DFT results

Within SevenNet-0 (machine-learned potential), ordered Sc₀.₅Ga₀.₅N (C2/m) is found to have a formation energy of -1.02 eV per atom.
Ta2Ti2Si3Ge (Pmmm) (1 + 1 superlattice) was studied in GGA-PBEsol, where its formation energy equals -0.44 eV per atom.
AgAuO (Cmme) was studied in GGA-PBE (remark: doubtful: it includes the strain energy of another functional's geometry), where its formation energy equals -0.03 eV per atom.
Cs2Cd2Br3Cl3 (R-3m) (1 + 1 superlattice) was studied in r²SCAN, where its formation energy equals -1.67 eV per atom.
Within PBE+D3(BJ), ordered Hg₀.₅Zn₀.₅Se₀.₅Te₀.₅ (Pmm2) (remark: doubtful: it includes the strain energy of another functional's geometry) is found to have a formation energy of -0.29 eV per atom.
An isolated sheet of Ge₂S₅SbSc was studied in r²SCAN+rVV10, where its formation energy equals -0.77 eV per atom.
ordered In₀.₅Al₀.₂₅Ga₀.₂₅P₀.₂₅As₀.₇₅ (R3m) (1 + 1 superlattice) was studied in GGA-PBE, where its density equals 4.695 g/cm³, its mean distance to the nearest neighbour equals 2.516 Å, its lattice constant a equals 4.168 Å, its lattice constant c equals 41.06 Å, its mean distance from Ga to its 4 nearest neighbours equals 2.519 Å and its mean distance from Al to its 4 nearest neighbours equals 2.490 Å.
Within PW91, In2AlGaO6 (R3) (1 + 1 superlattice) (remark: doubtful) is found to have a hole mass (harmonic mean over directions) of 1.693 m_e.
ordered Sn₀.₅Ge₀.₅S₀.₅Te₀.₅ (Pmc2₁) was studied in rev-vdW-DF2, where its density equals 5.373 g/cm³, its mean distance to the nearest neighbour equals 2.652 Å, its lattice constant a equals 4.021 Å, its lattice constant b equals 4.913 Å, its lattice constant c equals 10.98 Å and its mean distance from S to its 3 nearest neighbours equals 2.566 Å.
Within DFT-LDA, Zn2PI (P3m1) is found to have a calculated band gap of 0.62 eV.
IMgPZn (Pm) (3 + 3 superlattice) was studied in GGA-PBEsol, where its density equals 3.752 g/cm³, its mean distance to the nearest neighbour equals 2.453 Å, its lattice constant a equals 7.173 Å, its lattice constant b equals 12.56 Å, its lattice constant c equals 7.660 Å and its β of the conventional cell equals 107.7 °.
A sheet of HgGeSe2 (two layers, turned 180°, Se over Se) was studied in DFT-LDA (remark: doubtful: the smearing may have much effect on the result), where its electron affinity equals 5.59 eV.
Within DFT-LDA, an isolated sheet of InS (two layers, turned 180°, S over a hollow) is found to have an ionization energy of 6.27 eV.
An isolated sheet of MoS₂ (two layers, parallel, S over Mo) was studied in PBE+D3(BJ), where its lattice constant a equals 3.152 Å, its mean distance to the nearest neighbour equals 2.401 Å, its height between the outermost atoms equals 9.158 Å and its spacing of the two layers' centres equals 6.024 Å.
HfOSZr (P3m1) (1 + 1 superlattice) was studied in r²SCAN, where its calculated band gap equals 0.00 eV.
ZrTiSe4 (P-3m1) (2 + 2 superlattice) was studied in PBE+D3(BJ), where its volume equals 22.3 Å³ per atom. Experimentally, ZrTiSe4 (P2/m) has a volume of 23.13 Å³/atom (diffraction).
ordered Hf₀.₂₅Ti₀.₂₅Zr₀.₅N (Cm) (1 + 1 superlattice) was studied in GGA-PBE, where its density equals 8.413 g/cm³, its mean distance to the nearest neighbour equals 2.225 Å, its lattice constant a equals 10.55 Å, its lattice constant b equals 3.193 Å, its lattice constant c equals 5.531 Å and its β of the conventional cell equals 100.0 °.
Within RPBE, HfGeO4 (Cmmm) (remark: doubtful: it includes the strain energy of another functional's geometry) is found to have a formation energy of -2.24 eV per atom.
NiPdPt₂Si₄ (Pm) (2 + 2 superlattice) was studied in GGA-PBE, where its density equals 9.544 g/cm³, its mean distance to the nearest neighbour equals 2.390 Å, its lattice constant a equals 5.978 Å, its lattice constant b equals 3.514 Å, its lattice constant c equals 11.06 Å and its β of the conventional cell equals 90.15 °.
Within PET-MAD-S 1.6 (machine-learned potential), LiCuF2 (P63/mmc) is found to have an elastic constant C11 of 123.3 GPa, an elastic constant C12 of 51.27 GPa, an elastic constant C13 of 70.25 GPa, an elastic constant C33 of 170.0 GPa, an elastic constant C44 of -33.07 GPa and a highest zone-centre vibration of the computed cell of 503.5 cm⁻¹.
Within DFT-LDA, a sheet of InGaSe2 (two layers, parallel, Se over Se) (remark: doubtful) is found to have an ionization energy of 6.05 eV.
CoCuPt (Imm2) was studied in GGA-PBEsol (remark: doubtful: the average over energy may be far from the value at the Fermi level itself, and can even change the other way), where its density of states within about 0.4 eV of the Fermi level equals 1.009 states/eV per atom.
Within r²SCAN, an isolated sheet of BiScSe₂Te (two layers, turned 180°, Te over Sc) (remark: doubtful) is found to have an ionization energy of 6.53 eV.
Within PBE+D3(BJ), a sheet of Sb2Se2Te is found to have a lattice constant a of 4.084 Å, a mean distance to the nearest neighbour of 2.904 Å and a height between the outermost atoms of 6.984 Å.